Calculated properties

With r2SCAN+rVV10, we obtain for BeZnMgS3 (Pmn2_1) a formation enthalpy of -1.2 eV per atom.

With OFR2, we obtain for Cr4CH3 (Pm-3m) a formation enthalpy of -0.1 eV per atom.

Calculations on IrMgBa2O6 (P-3m1) with r2SCAN yield a shear modulus of 67 GPa and a modulus of elasticity in tension of 170 GPa.

Calculations on Sn3MoAs6 (P2_1) with r2SCAN+rVV10 yield a V/N of 22 Å³/atom.

With HSE06 with spin-orbit coupling, we obtain for PdSiS3 (Cmmm) a HSE06 direct–fundamental gap difference including SOC of 0.23 eV and a HSE06 energy gap without minus with spin-orbit interaction of 0.00 eV.

Calculations on BaSiBi (P1) with r2SCAN yield a formation enthalpy of -0.6 eV per atom.

Calculations on TiAlScO5 (Pbca) with r2SCAN yield a net magnetic moment μ of 0.0 μB/atom.

Calculations on NbMg3O5 (P1) (no spin) with r2SCAN yield a V/N of 10 Å³/atom.

With r2SCAN, we obtain for Be2B6O11 (P-1) a computed E_gap of 8.1 eV.

Calculations on RhV4 (Cmcm) (no spin) with r2SCAN yield a density ρ of 7.72 g/cm3, an energy of cohesion of 5.10 eV per atom and a D(EF) of 0.441 per eV per atom.

With r2SCAN+U, we obtain for Sc2NiO4 (P4_122) a V/N of 12 Å³/atom.

With r2SCAN+U, we obtain for TiNiSiO5 (P-1) a density ρ of 4.26 g/cm3 and an E_compound − E_competing phases of 38 meV atom⁻¹.

Calculations on a (1 0 0) slab of rock-salt iron monohydride with r2SCAN yield a specific surface energy of 1.4 J m⁻².

Calculations on Tl2Se2O7 (P1) with r2SCAN yield a net magnetic moment μ of 0.0 μB/atom.

With HSE06, we obtain for IrYO4 (P2_1/c) a computed E_gap of 1.2 eV.

Calculations on CuAgY2O4 (P-1) with r2SCAN yield a density ρ of 5.67 g/cm3 and an energy of cohesion of 5.83 eV per atom.

Calculations on AuMgYO3 (P3) with r2SCAN yield a formation enthalpy of -2.5 eV per atom.

With r2SCAN, we obtain for Sc3MgH6 (R-3m) a V/N of 10 Å³/atom.

Calculations on In2S3 (indium(III) sulfide) (R3m) with r2SCAN+rVV10 yield a computed E_gap of 1.6 eV. When In2S3 (I41/amd) is measured, the band gap is 1.96 eV.

Calculations on Sr2RbAsI2 (R-3m) with r2SCAN yield a computed E_gap of 2.0 eV.

With r2SCAN+U, we obtain for Mo11MnBa6Cs12O48 (P1) (remark: the magnetic order is undecided) a maximum local magnetic moment of 0.83 μB.

With r2SCAN+U+rVV10, we obtain for CrCuF8 (I4/m) a bulk modulus of 22 GPa.

With r2SCAN+rVV10, we obtain for SnAl2CdAs4 (I-4) a formation enthalpy of -0.4 eV per atom.

Calculations on AlBeMn4B4 (Pmmm) with r2SCAN yield a V/N of 9 Å³/atom.

Calculations on Co2B6O12F3N (P1) with r2SCAN+U+rVV10 (remark: the magnetic order is undecided) yield a maximum local magnetic moment of 2.64 μB, a saturation magnetization of 0.29 T and an E(lowest non-FM order) − E(FM) of 0.0 meV per magnetic atom.

With r2SCAN+rVV10, we obtain for Hf2P3 (P6_3/mmc) (no spin) a V/N of 20 Å³/atom.

Calculations on Cu2KCl4F (P2_1/c) with r2SCAN+rVV10 yield a maximum local magnetic moment of 0.63 μB, a saturation magnetization of 0.00 T and an E(lowest non-FM order) − E(FM) of -4 meV per magnetic atom.

With r2SCAN+rVV10, we obtain for a (10-11) slab of AsF5 (arsenic pentafluoride) (R32) a specific surface energy of 0.1 J m⁻².

With PBEsol, we obtain for Ni2LiB2 (P4/mbm) a net magnetic moment μ of 0.0 μB/atom.

Calculations on Ni2C (R-3m) with r2SCAN yield a V/N of 10 Å³/atom.

With r2SCAN+rVV10, we obtain for SnBiCl5 (Cc) a density ρ of 4.61 g/cm3, an E_compound − E_competing phases of 12 meV atom⁻¹ and an energy of cohesion of 3.01 eV per atom.

Calculations on R-niobium(V) oxide with r2SCAN yield a computed lowest direct bandgap of 3.35 eV. In experiments on Nb2O5 (orthorhombic T-phase, Pbam), the band gap is 3.42 eV (powder, UV-vis spectroscopy).